Formula, Space group, System, Functional, Result, experiment
Mn3Si, Fm-3m, -, PET-OMat-S (machine-learned potential), mean atomic volume 11 Å^3/atom, volume 11.71 Å³/atom (diffraction)
tetragonal sodium tetraiodoaluminate (NaAlI4), "I-4, tetragonal", in the CuAlI4 lattice, HSE06 hybrid DFT, softest optical mode frequency at q = 0 (negative if unstable) 24.15 cm^-1, -